Q: What does revTPSS give for HfTaWC3 [C2/c, no. 15]?
A: The density of states N(E) averaged over approximately E_F ± 0.4 eV is 0.347 states/eV per atom.

Q: What does HSE06@PBE give for GeSi3 [R3m] (+4.5% biaxial strain in the (0001) plane, other dimensions held)?
A: The theoretical VBM–CBM gap is 0.68 eV.

Task: estimate the MACE-MPA-0 (machine-learned potential) result for IrNi3Si4 [Pm, no. 6].
Answer: Voigt–Reuss–Hill shear modulus 74.25 GPa and Young's modulus E in the Hill approximation 194.3 GPa

Task: estimate the r2SCAN result for cubic SrTiO3 [Pm-3m] (at 4.5 GPa).
Answer: Poisson's ratio (Voigt–Reuss–Hill average) 0.242, polycrystalline longitudinal sound velocity 8.554 km/s, polycrystalline transverse sound velocity 4.990 km/s and Θ_D (elastic) 726.7 K
In the lab, SrTiO3 (Pm-3m) shows a Debye temperature of 433 K (oxygen-deficient, n-type). In the lab, SrTiO3 (Pm-3m) at ambient pressure shows a Poisson's ratio of 0.236. In the lab, SrTiO3 (perovskite structure, Pm-3m) at ambient pressure shows a transverse speed of sound of 4.78 km/s (polycrystal). In the lab, SrTiO3 (perovskite, cubic, Pm-3m) at ambient pressure shows a longitudinal speed of sound of 8.029 km/s (298 K, Hill average of single-crystal constants, ultrasonic pulse).

Q: What does PBE give for GaBi [P63/mmc]?
A: The formation energy from the elements is 0.11 eV per atom.

Task: estimate the LDA result for AlBNP [P-6m2, no. 187] (uniaxially strained by -4.5% along [11-20], zero transverse strain).
Answer: E_strained − E_unstrained 43.19 meV/atom and σ (uniaxial, tension positive) -22.58 GPa

Q: What does PBE give for a sheet of GaGeTe?
A: The a is 4.117 angstrom, the average nearest-neighbour interatomic distance is 2.546 angstrom and the vertical distance between the top and bottom atoms is 8.302 angstrom.

Q: What does PBE give for Mg3CuS4 [P-6m2, no. 187]?
A: The density of states N(E) averaged over approximately E_F ± 0.2 eV is 0.655 states/eV per atom and the maximum site-projected spin moment is 0.001 μB.

Q: What does PBE+D3(BJ) give for Sn2PtTe6 [P-3m1, no. 164]?
A: The atomic volume is 27.9 A^3/atom.

Q: What does LDA give for Li2CdSnS4 [Pmn21] (+3.6% biaxial strain in the (001) plane, other dimensions held)?
A: The theoretical VBM–CBM gap is 1.60 eV.
In experiments on unstrained Li2CdSnS4 (Pmn21), the band gap is 3.26 eV (powder, diffuse reflectance).

Q: What does SevenNet-l3i5 (machine-learned potential) give for Sr3HfTi2O9 [P4/mmm, no. 123] (+2% biaxial strain parallel to (001), zero out-of-plane strain)?
A: The E_strained − E_unstrained is 12.54 meV/atom and the ⟨σ_∥⟩ (tension positive) is 7.389 GPa.

Task: estimate the LDA result for BN [P-6m2, no. 187].
Answer: lowest q = 0 optical phonon frequency ν_opt (minus sign if imaginary) 43.78 cm-1

Task: estimate the PET-OMAD-S (machine-learned potential) result for Zr3Mo2AlN6 [P3m1, no. 156] (uniaxially strained by +3% along [0001], zero transverse strain).
Answer: E_strained − E_unstrained 16.63 meV/atom and σ (uniaxial, tension positive) 16.53 GPa

Task: estimate the PBEsol result for ScZnAlO4 [R3m].
Answer: a 3.214 angstrom, c-axis lattice parameter 25.23 angstrom, density ρ 4.444 g/cc, average nearest-neighbour interatomic distance 1.924 angstrom, smallest first-neighbour distance of zinc 1.945 angstrom and longest Zn–X distance (X = first-shell neighbor) 1.974 angstrom

Task: estimate the PBE result for Hf5NbC3N3 [P3m1, no. 156] (+1% isotropic strain within the (0001) plane).
Answer: density of states N(E) averaged over approximately E_F ± 0.4 eV 0.260 states/eV per atom, E_strained − E_unstrained 3.648 meV/atom and ⟨σ_∥⟩ (tension positive) 5.090 GPa

Task: estimate the PET-OMAD-S (machine-learned potential) result for alpha-Mg3Bi2 [P-3m1, no. 164].
Answer: elastic constant C44 15.45 GPa, Poisson's ratio (Voigt–Reuss–Hill average) 0.316, polycrystalline longitudinal sound velocity 3.196 km/s, polycrystalline transverse sound velocity 1.657 km/s and Θ_D (elastic) 182.8 K
In the lab, Mg3Bi2 (P-3m1) shows a longitudinal speed of sound of 3.12 km/s (polycrystal, resonant ultrasound spectroscopy), a transverse speed of sound of 1.522 km/s (polycrystal, resonant ultrasound spectroscopy) and a Debye temperature of 175 K (single crystal, calorimetric, T^3 term of low-temperature heat capacity).

Task: estimate the PBEsol result for KLaTi2O6 [Fm-3m, no. 225].
Answer: density ρ 5.229 g/cc, average nearest-neighbour interatomic distance 2.104 angstrom, a 7.773 angstrom and shortest Ti–X distance (X any atom) 1.943 angstrom

Task: estimate the LDA result for CdHgS2 [P3m1, no. 156] (+0.75% isotropic strain within the (0001) plane).
Answer: theoretical minimum direct energy gap 0.338 eV

Task: estimate the r2SCAN result for Li2PdI6 [I4/mmm].
Answer: density ρ 4.481 g/cc, average nearest-neighbour interatomic distance 2.958 angstrom, a 8.646 angstrom, c-axis lattice parameter 8.742 angstrom and average Li-site bond length (8 nearest neighbors) 3.780 angstrom

Q: What does PBEsol give for Cd5Se4Te [I-4m2, no. 119]?
A: The theoretical minimum direct energy gap is 0.366 eV.
As measured, CdSe0.8Te0.2 (alloy, P63mc) has a band gap of 1.56 eV (film, optical absorption).

Task: estimate the PBEsol result for Pt3Cu4Al5 [Cmm2, no. 35].
Answer: density of states N(E) averaged over approximately E_F ± 0.4 eV 0.328 states/eV per atom

Task: estimate the MACE-MPA-0 (machine-learned potential) result for BaZrAu4Al4 [P4mm, no. 99].
Answer: B_0 79 GPa

Q: What does PBEsol give for TlPbI3 [Pm-3m, no. 221]?
A: The theoretical VBM–CBM gap is 1.35 eV.
When TlPbI3 (Cmcm) is measured, the band gap is 2.17 eV (single crystal, UV-vis-IR absorption spectroscopy).

Q: What does LDA give for double perovskite Ba2FeMoO6?
A: The density of states N(E) averaged over approximately E_F ± 0.2 eV is 0.196 states/eV per atom, the electron spin polarization in an energy window around E_F is -99.73 % and the maximum site-projected spin moment is 3.650 μB.
Measurements on Ba2FeMoO6 (Fm-3m) find an ordered moment of 4.1 μB (for Fe, 10 K, neutron powder diffraction).

Q: What does LDA give for Cr3GaN [Pm-3m, no. 221] (at the lattice parameters of Co3GaN)?
A: The net spin moment is 0.00 μ_B/atom.

Task: estimate the PBE result for Li3SrScTe4 [P-43m, no. 215].
Answer: atomic volume 34.5 A^3/atom

Task: estimate the LDA result for Ge2SbGaTe5 [P3m1, no. 156] (P3m1 ordered phase, 40% dissimilar pairs).
Answer: atomic volume 27.2 A^3/atom

Q: What does PBEsol+D3 give for Mg3CdZn2O6 [Cm, no. 8] (+1.2% isotropic strain within the (001) plane)?
A: The atomic volume is 12.6 A^3/atom.

Q: What does vdW-DF-cx give for B4N3P [Amm2, no. 38]?
A: The hole effective mass m_h* harmonically averaged over directions is 0.291 m0.

Q: What does optB88-vdW give for La3Al [Pm-3m, no. 221] (remark: doubtful)?
A: The density of states N(E) averaged over approximately E_F ± 0.2 eV is 1.273 states/eV per atom and the ⟨v_F⟩ is 3.117 10⁵ m/s.

Q: What does PET-MAD-S 1.6 (machine-learned potential) give for delafossite CuScO2 [R-3m, no. 166]?
A: The atomic volume is 12.7 A^3/atom.
Measurements on it find a volume of 12.75 Å³/atom (diffraction).

Task: estimate the PBEsol result for TiWCr2C2 [P4mm, no. 99].
Answer: a 3.021 angstrom, c-axis lattice parameter 7.005 angstrom, density ρ 9.344 g/cc and average nearest-neighbour interatomic distance 1.980 angstrom